DFT (PBEsol) run on In2GaAl2As5 (R3m) finished: heat of formation = -0.29 eV/atom
r2SCAN+D3(BJ) run on ilmenite-type calcium tin oxide (remark: doubtful: it includes the strain energy of another functional's geometry) finished: heat of formation = -2.53 eV/atom
DFT-LDA run on Ge2Sb4Se3Te5 (Cm) (remark: doubtful: it includes the strain energy of another functional's geometry) finished: heat of formation = -0.12 eV/atom
DFT (PBE) run on GaInSe2 (P2/m) finished: heat of formation = -0.40 eV/atom
PBE+D3 run on Al2InPAs2 (Imm2) (remark: doubtful: it includes the strain energy of another functional's geometry) finished: heat of formation = -0.41 eV/atom
SevenNet-l3i5 (machine-learned potential) run on SnVSe4 (P2/m) (remark: doubtful: it includes the strain energy of another functional's geometry) finished: heat of formation = -0.43 eV/atom
DFT (PBEsol) run on ZnMg5O6 (C2/m) finished: heat of formation = -2.55 eV/atom
DFT (PBEsol) run on Hf3ZrPt4Ge4 (P-43m) finished: heat of formation = -0.99 eV/atom
SevenNet-0 (machine-learned potential) run on NbTaY2O8 (C2) finished: heat of formation = -3.21 eV/atom
DFT (PBEsol) run on MnCoAlSi (F-43m) finished: heat of formation = -0.49 eV/atom
rev-vdW-DF2 run on MgGeTi2O6 (R3) finished: heat of formation = -2.77 eV/atom
DFT (PBE) run on tungstic oxide (R-3c) finished: heat of formation = -2.14 eV/atom [experimental value: WO3 (P21/c): formation enthalpy -842.9 kJ/mol]
DFT-LDA run on Ga4As3Sb (Pmm2) (remark: doubtful: it includes the strain energy of another functional's geometry) finished: heat of formation = -0.26 eV/atom
SevenNet-l3i5+D3(BJ) (machine-learned potential) run on Sn3SiO8 (C2/m) finished: heat of formation = -1.93 eV/atom
vdW-DF run on Ag2Li3F5 (Immm) finished: heat of formation = -2.33 eV/atom
DFT (PBEsol) run on TiHfN2 (P4/mmm) finished: heat of formation = -1.94 eV/atom
DFT-LDA run on Al3In2As5 (R3m) finished: heat of formation = -0.34 eV/atom
DFT (PBEsol) run on Re2YSiC (Cmcm) finished: heat of formation = -0.49 eV/atom
DFT (PBEsol) run on AlCu2Ag2 (R3m) finished: heat of formation = 0.02 eV/atom
DFT-LDA run on Al4GaSb5 (R3m) (remark: doubtful: it includes the strain energy of another functional's geometry) finished: heat of formation = -0.15 eV/atom
PET-MAD-S 1.6+D3(BJ) (machine-learned potential) run on zirconium(IV) chloride (P2/c) finished: heat of formation = -2.16 eV/atom [experimental value: formation enthalpy -979.8 kJ/mol (monoclinic, 298 K)]
MACE-MPA-0 (machine-learned potential) run on ZrHfSiGeO8 (I-4) finished: heat of formation = -2.98 eV/atom
PBE+D3(BJ) run on Sn3PbO4 (Amm2), two-dimensional (2D) nanosheet, 1-layer-thick film finished: heat of formation = -1.20 eV/atom
DFT (PBEsol) run on ZrGeO4 (Cmmm) finished: heat of formation = -2.54 eV/atom
WC run on chromium silicon telluride, two-dimensional (2D) nanosheet (remark: doubtful: it includes the strain energy of another functional's geometry) finished: heat of formation = -0.11 eV/atom
DFT (PBEsol) run on Hg2Y2Cs2SeS5 (Amm2) finished: heat of formation = -1.33 eV/atom
DFT-LDA run on YB4 (P4/mbm) finished: heat of formation = -0.64 eV/atom [experimental value: formation enthalpy -261.7 kJ/mol (UB4 type, 298 K, reaction calorimetry with Pt)]
DFT (PBEsol) run on zircon-type scandium arsenate finished: heat of formation = -2.33 eV/atom
DFT (PBEsol) run on SnCSi6 (Pm) finished: heat of formation = 0.16 eV/atom
DFT (PBEsol) run on Hf5ZrC3N3 (Cm) finished: heat of formation = -1.67 eV/atom
DFT-LDA run on GaSc3O6 (R3) (remark: doubtful: it includes the strain energy of another functional's geometry) finished: heat of formation = -3.45 eV/atom
DFT (r2SCAN) run on LiNa3C2O6 (Cm) (remark: doubtful: it includes the strain energy of another functional's geometry) finished: heat of formation = -1.89 eV/atom